First-principles data

PbNiI4 in C2/m, sheet, 2 layers
functional: rev-vdW-DF2
electron affinity χ: 5.32 eV

ordered Mg<sub>0.5</sub>Zn<sub>0.5</sub>F<sub>2</sub>(100) surface in #65, 13.4 Å thick film
functional: HSE06@PBE
electron affinity χ: 4.27 eV

In<sub>2</sub>Si<sub>2</sub>O<sub>7</sub>(110) surface in #12, 15.4 Å thick film
functional: PW91
electron affinity χ: 4.74 eV

AgAlO2 in P63/mmc, (11-20) surface, 4.3 Å film
functional: HSE06@PBE
electron affinity χ: 3.41 eV

monoclinic NaOH(010) surface, 8.4 Å thick film
functional: DFT (PBEsol)
electron affinity χ: 1.52 eV

YSc4N5 in Immm, (010) surface, 9.2 Å film
functional: BLYP
electron affinity χ: 2.66 eV

MoTe<sub>2</sub>, 2D slab
functional: DFT (LDA)
electron affinity χ: 3.94 eV

AlAs, thin (110)-oriented layer, ≈8 Å thick, As → Sb substitution at the outermost As sites
functional: DFT (PBEsol)
electron affinity χ: 4.32 eV

alpha-V<sub>2</sub>O<sub>5</sub>(010) surface in #59, 5.8 Å thick film
functional: PBE+U
electron affinity χ: 4.72 eV
experimental value: V2O5 (Pmmn): electron affinity = 6.46 eV

InAlAsBi(11-20) surface in #160, 15.6 Å thick film
functional: DFT (PBE)
electron affinity χ: 4.28 eV

CaF<sub>2</sub>(111) surface in #225, 15.9 Å thick film
functional: HSE06@PBE
electron affinity χ: 1.17 eV

InAl<sub>2</sub>P<sub>2</sub>As(11-20) surface in #156, 8.0 Å thick film
functional: revTPSS
electron affinity χ: 4.18 eV

GeBiSbTe4, neutral tellurium vacancy (VTe) (next to 3 Bi) in a sheet, 28-atom simulation cell
functional: DFT (PBEsol)
remark: doubtful
electron affinity χ: 4.40 eV

GeSb<sub>2</sub>SeTe<sub>3</sub>, 2D slab
functional: DFT (PBE)
remark: doubtful
electron affinity χ: 4.22 eV

orthorhombic GeS in #62, 2D slab, 1L nanosheet
functional: PBE0@PBE
electron affinity χ: 2.71 eV
experimental value: GeS (Pnma): electron affinity = 4.11 eV (photoemission ionisation energy minus band gap)

rhombohedral LaGaO<sub>3</sub>(11-20) surface in #167, 5.5 Å thick film
functional: DFT (PBEsol)
electron affinity χ: 3.02 eV